Computed values

When ScZr3Al2 (P-4m2) (with the lattice vectors of ScZr3Sn2) is calculated with HSE06 hybrid DFT, the theoretical bandgap energy is 0.00 eV.
We ran HSE06 hybrid DFT on Hf3Cu (P4/mmm) (remark: without LO-TO splitting) and found that its top zone-centre optical mode is 148 cm⁻¹.
We ran DFT (PBEsol) on CdGa4Bi4Se (R3m) (with the lattice vectors of CdGa4Sb4Se) and found that its theoretical bandgap energy is 0.00 eV.
When NaKInGaF6 (F-43m) is calculated with PET-MAD-S 1.6 (machine-learned potential), the heat of formation is -2.82 eV/atom.
When Cs2K2ZnBi2 (R-3m) is calculated with HSE06 hybrid DFT, the ω_max(Γ) of the simulation cell is 243.7 cm⁻¹.
When ZrNbC (P-62m) is calculated with r2SCAN meta-GGA, the V/N is 14.2 Å³/atom.
We ran optB88-vdW on NbPt2 (Immm) and found that its lowest q = 0 optical phonon frequency ν_opt (minus sign if imaginary) is 103.2 cm⁻¹.
We ran MACE-MPA-0 (machine-learned potential) on Ti4CuAl3 (P4/mmm) and found that its heat of formation is -0.33 eV/atom.
Measurements on Sc2O2S (hexagonal, P63/mmc) find a formation enthalpy of -1828 kJ/mol, or -3.789 eV/atom (298 K). We ran HSE06 hybrid DFT on Sc2O2S (P-3m1) (remark: doubtful: it includes the strain energy of another functional's geometry) and found that its heat of formation is -3.25 eV/atom.
We ran r2SCAN meta-GGA on CuAl5 (C2/m) and found that its a-axis length is 4.862 Å, its b is 2.812 Å, its c-axis lattice parameter is 13.25 Å, its density ρ is 3.637 g/cc, its mean nearest-neighbour (NN) spacing is 2.693 Å and its average nearest-neighbor distance around Cu (CN = 12) is 2.694 Å.
When Ag2LiInBr2Cl4 (P1) is calculated with r2SCAN meta-GGA (remark: without LO-TO splitting), the top zone-centre optical mode is 256 cm⁻¹.
When LiHfPtIn (F-43m) is calculated with HSE06 hybrid DFT, the bulk elastic modulus is 140 GPa.
When Ti3N2 (R3m) is calculated with DFT (PBEsol), the (ρλ)_c is 13.22 10⁻¹⁶ Ω m².
Experiment gives unstrained BP (F-43m) a volume of 11.77 Å³/atom (diffraction). We ran r²SCAN+D3(BJ)-ATM on zincblende BP (+1% strain applied along the [110] axis) and found that its V/N is 11.7 Å³/atom.
We ran DFT-LDA on B2NP (P-4m2) and found that its effective mass of electrons is 0.25 m0.
When SnPb3S8 (R-3) is calculated with r²SCAN+rVV10 (remark: doubtful: the cell and its end members may not have kept one structure), the mixing energy relative to PbS2 and SnS2 in the Pa-3 structure is -0.977 meV per atom.
We ran DFT-LDA on Ti2Ag (I4/mmm) (-2% strain applied along the [100] axis) and found that its theoretical bandgap energy is 0.00 eV.
We ran r²SCAN+SOC on Rb2AuBi (Cmcm) and found that its V/N is 39.6 Å³/atom.
We ran DFT (PBEsol) on MgLaAg2Zn2 (P-3m1) and found that its lowest q = 0 optical phonon frequency ν_opt (minus sign if imaginary) is 56.88 cm⁻¹.
When CrMn2Ga (Fm-3m) is calculated with SOGGA (remark: doubtful), the heat of formation is -0.10 eV/atom.
When LaNiCuGa (R3m) is calculated with HSE03, the elastic-constant Debye temperature T_D is 265.5 K.
We ran optB88-vdW on ordered Mg0.5Cd0.5Mn2Te3 (P3m1) (remark: not the ground state) and found that its largest local spin magnetic moment μ_spin is 4.308 μ_B.
When VFeRhPt (Pmmm) (-0.5% uniaxial strain along [001]) is calculated with DFT (PBEsol) (remark: doubtful), the electronic DOS in a window of about ±0.2 eV centered on the Fermi energy is 0.580 states/eV per atom, the average Fermi velocity is 3.564 10⁵ m/s, the DOS spin polarization near E_F is -48.45 %, the largest local spin magnetic moment μ_spin is 2.485 μ_B, the strain energy is 0.262 meV per atom and the uniaxial stress σ (positive in tension) is -1.240 GPa.
When PdNi2Zn3 (P4/mmm) is calculated with HSE06 hybrid DFT, the V/N is 12.6 Å³/atom.